DFT results

RuBaPF [P4/nmm] by r2SCAN -> unit-cell parameter a 4.082 Å, lattice parameter c 9.363 Å, crystal density 6.139 g cm⁻³, avg. NN distance r<sub>NN</sub> 2.471 Å, shortest interatomic distance 2.334 Å
AlGaPdLa [R3m], Tl dopant on a Ga site, 1 of 8 replaced by r2SCAN -> unit-cell parameter a 4.293 Å, lattice parameter c 16.58 Å, average distance from the dopant site to its 6 nearest neighbors 2.895 Å, atomic volume change ΔΩ/Ω<sub>0</sub> 1.320 %
Pd<sub>3</sub>HfTe<sub>7</sub>Se [P3m1] by r2SCAN+rVV10 -> unit-cell parameter a 3.988 Å, lattice parameter c 22.48 Å
ordered Zr<sub>0.5</sub>Ti<sub>0.5</sub>Se<sub>2</sub> [P2/m], Rh dopant on a Ti site, Rh doping level: 25% by r2SCAN+D3(BJ) -> unit-cell parameter a 6.092 Å, unit-cell parameter b 3.665 Å, lattice parameter c 6.244 Å, average distance from the dopant site to its 6 nearest neighbors 2.562 Å, atomic volume change ΔΩ/Ω<sub>0</sub> -1.877 %
Ag<sub>3</sub>SbS<sub>2</sub>Se<sub>2</sub> [P1] by r2SCAN -> unit-cell parameter a 5.896 Å, unit-cell parameter b 5.966 Å, lattice parameter c 7.173 Å, crystal density 5.393 g cm⁻³, avg. NN distance r<sub>NN</sub> 2.479 Å, mean nearest-neighbour (NN) distance of antimony for a coordination number of 4 2.460 Å
NiPSe<sub>3</sub> [C2/m], Si dopant on a P site, 1 of 6 replaced by r2SCAN+rVV10 (remark: not the ground state) -> unit-cell parameter a 6.131 Å, unit-cell parameter b 10.62 Å, lattice parameter c 6.899 Å, average distance from the dopant site to its 4 nearest neighbors 2.242 Å, atomic volume change ΔΩ/Ω<sub>0</sub> -0.564 %
In<sub>5</sub>ZnPd<sub>6</sub> [C2/m], Co dopant on a Pd site (next to 7 In, 6 Pd and 1 Zn), 1 of 12 replaced by r2SCAN -> unit-cell parameter a 7.914 Å, unit-cell parameter b 13.66 Å, lattice parameter c 4.544 Å, average distance from the dopant site to its 14 nearest neighbors 2.971 Å, atomic volume change ΔΩ/Ω<sub>0</sub> -0.699 %
PbSe<sub>2</sub> [I4/mcm], Mn dopant on a Pb site, 1 of 8 replaced by r2SCAN -> unit-cell parameter a 6.411 Å, lattice parameter c 7.728 Å, average distance from the dopant site to its 8 nearest neighbors 2.967 Å, atomic volume change ΔΩ/Ω<sub>0</sub> -2.972 %
Sc<sub>4</sub>AsSe<sub>3</sub> [I4/mmm] by r2SCAN -> unit-cell parameter a 5.463 Å, lattice parameter c 11.00 Å
AuCsC<sub>2</sub> [P4/mmm] by r2SCAN -> unit-cell parameter a 4.786 Å, lattice parameter c 5.192 Å
AlGa<sub>5</sub>As<sub>4</sub>Sb<sub>2</sub> [P3m1], Zn dopant on a Ga site (site 1 of 5), 1 of 20 replaced by r2SCAN -> unit-cell parameter a 4.092 Å, lattice parameter c 20.43 Å, average distance from the dopant site to its 4 nearest neighbors 2.463 Å, atomic volume change ΔΩ/Ω<sub>0</sub> -0.365 %
Al<sub>6</sub>Co<sub>5</sub>Ir [C2/m], Ni dopant on a Co site (site 1 of 3), 1 of 15 replaced by PBEsol -> unit-cell parameter a 4.050 Å, unit-cell parameter b 12.15 Å, lattice parameter c 5.705 Å, average distance from the dopant site to its 8 nearest neighbors 2.486 Å, atomic volume change ΔΩ/Ω<sub>0</sub> 0.285 %
inverse spinel Mg2TiO4 [Imma], N substituting for O (next to 3 Mg and 1 Ti), 1 in 16 by PBEsol -> unit-cell parameter a 5.916 Å, unit-cell parameter b 5.996 Å, lattice parameter c 8.536 Å, average distance from the dopant site to its 4 nearest neighbors 2.074 Å, atomic volume change ΔΩ/Ω<sub>0</sub> 1.017 %
Ni<sub>3</sub>Pt<sub>2</sub>Fe<sub>4</sub>Mn [P4mm], Cu dopant on a Ni site (site 3 of 3), Cu doping level: 16.7% by r2SCAN -> unit-cell parameter a 2.685 Å, lattice parameter c 17.51 Å, average distance from the dopant site to its 12 nearest neighbors 2.586 Å, atomic volume change ΔΩ/Ω<sub>0</sub> 0.356 %
GdInO3 [P63cm], Cd substituting for In, 1 in 6 by PBEsol -> unit-cell parameter a 6.342 Å, lattice parameter c 12.28 Å, average distance from the dopant site to its 5 nearest neighbors 2.189 Å, atomic volume change ΔΩ/Ω<sub>0</sub> 0.161 %
Zr<sub>2</sub>O [P-3m1], C dopant on an O site, 1 of 9 replaced by r2SCAN -> unit-cell parameter a 3.290 Å, lattice parameter c 5.195 Å, average distance from the dopant site to its 6 nearest neighbors 2.290 Å, atomic volume change ΔΩ/Ω<sub>0</sub> 0.846 %
Nb<sub>5</sub>Se<sub>2</sub> [I4/mmm] by r2SCAN+D3(BJ) -> unit-cell parameter a 3.348 Å, lattice parameter c 23.29 Å
rhombohedral Bi, Cd on a lattice site, 1 of 32 replaced by r2SCAN -> unit-cell parameter a 4.517 Å, lattice parameter c 12.42 Å, average distance from the dopant site to its 6 nearest neighbors 3.378 Å, atomic volume change ΔΩ/Ω<sub>0</sub> -0.553 %
HfPd [Cmcm] by r2SCAN -> unit-cell parameter a 3.300 Å, unit-cell parameter b 10.32 Å, lattice parameter c 4.344 Å [experiment: a = 3.33, b = 10.34, c = 4.29 Å (polycrystal, Rietveld refinement, on the paper's own axes)]
MgYZn4 [P6/mmm], Al substituting for Mg, 1 in 6 by r2SCAN -> unit-cell parameter a 4.284 Å, lattice parameter c 6.809 Å, average distance from the dopant site to its 14 nearest neighbors 2.933 Å, atomic volume change ΔΩ/Ω<sub>0</sub> -0.956 %
BaTiF6, (11-20) film, about 7 Å thick by PBEsol -> unit-cell parameter a 4.889 Å, unit-cell parameter b 6.409 Å, avg. NN distance r<sub>NN</sub> 1.969 Å, height difference Δz between the highest and lowest atoms 6.377 Å
InB<sub>4</sub>Sb<sub>5</sub> [Cm], Al dopant on a B site (site 2 of 2), 1 of 12 replaced by r2SCAN -> unit-cell parameter a 6.837 Å, unit-cell parameter b 19.73 Å, lattice parameter c 3.897 Å, average distance from the dopant site to its 4 nearest neighbors 2.587 Å, atomic volume change ΔΩ/Ω<sub>0</sub> 3.737 %
InPt<sub>2</sub>ScSr [I-4m2], W dopant on a Sc site, 1 of 5 replaced by r2SCAN -> unit-cell parameter a 4.352 Å, lattice parameter c 11.91 Å, average distance from the dopant site to its 8 nearest neighbors 2.831 Å, atomic volume change ΔΩ/Ω<sub>0</sub> -1.393 %
ordered Sn<sub>0.125</sub>Ge<sub>0.625</sub>Si<sub>0.25</sub> [Pmm2] by r2SCAN -> unit-cell parameter a 4.048 Å, unit-cell parameter b 8.089 Å, lattice parameter c 5.729 Å